crystal & space group & case & functional & remark & result & expt. \\
\hline
SnHfO₄ & P2₁/c & - & MACE-MPA-0+D3(BJ) (machine-learned potential) & - & average volume per atom 12.5 Å³ per atom & - \\
HfNF & F-43m & uniaxial [111] strain of -3.6% & GW (G0W0@LDA) & doubtful: the step to a band edge, which was taken from another method's bands, may not hold here & calculated minimum direct band gap 5.611 eV & - \\
MnFe₃ & Pm-3m & - & MACE-MPA-0 (machine-learned potential) & - & enthalpy of formation 0.03 eV per atom & - \\
TaScO₄ & P-4m2 & lattice parameters set to AlTaO₄ values & r²SCAN & - & calculated band-gap energy 3.05 eV & - \\
Zn₂PbS₂Se & P3m1 & lattice parameters set to HgZn₂S₂Se values & WC & - & directionally averaged hole effective mass (harmonic mean) 0.865 m_e & - \\
rock-salt YSe & Fm-3m & -3% isotropic strain within the (001) plane & MACE-MPA-0 (machine-learned potential) & - & average volume per atom 22.8 Å³ per atom & unstrained YSe (Fm-3m): volume 23.19 Å³/atom (diffraction) \\
TiCrC2 & R-3m & -1.6% biaxial strain in the (11-20) plane & PBEsol & - & εzz (z normal to the (11-20) plane) 1.022 % & - \\
Al₅In₂P₇ & I-4m2 & - & SevenNet-l3i5 (machine-learned potential) & without LO-TO splitting & highest optical phonon frequency at Γ 417 cm-1 & - \\
Pt₃V & Pm-3m & - & r²SCAN & - & average volume per atom 14.9 Å³ per atom & volume 14.49 Å³/atom (diffraction) \\
chalcopyrite GaAgSe₂ & - & - & r²SCAN & without LO-TO splitting & highest optical phonon frequency at Γ 246 cm-1 & highest zone-centre phonon 252.1 cm⁻¹ (polarised infrared spectroscopy) \\
BaTiO3 & R-3 & - & PBE0 & - & calculated band-gap energy 5.91 eV & BaTiO3 (P4mm): band gap 3.15 eV \\
NbTaCrC₃ & P3m1 & - & MS2 & - & net spin moment 0.32 μB/atom & - \\